Simulation summary

1. TiC (space group P3m1): PW91 (remark: doubtful: it includes the strain energy of another functional's geometry) E_form 0.0 eV/atom; vs experiment: TiC (face-centred cubic, Fm-3m): formation enthalpy = -0.9525 eV/atom (298 K)
2. ordered PbS₀.₅Se₀.₅ (space group R3̄m, #166): GGA-PBEsol E_form -0.5 eV/atom
3. HfTiO4 (space group Pmmn): GGA-PBEsol E_form -3.3 eV/atom; vs experiment: HfTiO4 (orthorhombic alpha-PbO2 type, disordered, Pbcn): formation enthalpy = -2034 kJ/mol, or -3.513 eV/atom (powder, 298 K, oxide-melt solution calorimetry with tabulated oxide enthalpies)
4. Ti₃CoSi₄ (titanium cobalt silicide) (space group Pm, #6): MACE-MPA-0 (machine-learned potential) E_form -0.6 eV/atom
5. Fe-Ag-Sn compound Fe₆AgSn₄ (space group R3̄m, #166): WC (remark: doubtful: it includes the strain energy of another functional's geometry) E_form 0.1 eV/atom
6. rutile NbO2 (space group P42/mnm): GGA-PBE E_form -2.5 eV/atom; vs experiment: formation enthalpy = -797 kJ/mol (rutile type)
7. NaGaSSe (space group P3m1, #156): PET-OMat-S (machine-learned potential) (remark: doubtful: it includes the strain energy of another functional's geometry) E_form -0.2 eV/atom
8. In4Sb3As (space group P3m1): GGA-PBEsol (remark: doubtful: it includes the strain energy of another functional's geometry) E_form 0.0 eV/atom
9. Mg2Hg3O5 (space group Imm2): DFT-LDA E_form -1.3 eV/atom
10. ordered CdS₀.₅Se₀.₅ (space group R3̄m, #166): GGA-PBEsol E_form -0.5 eV/atom
11. RbAgI₂ (rubidium silver iodide) (space group P3̄m1, #164): r²SCAN (remark: doubtful: it includes the strain energy of another functional's geometry) E_form -1.1 eV/atom
12. CdSnSSe (space group P4/mmm, #123): DFT-LDA E_form -0.5 eV/atom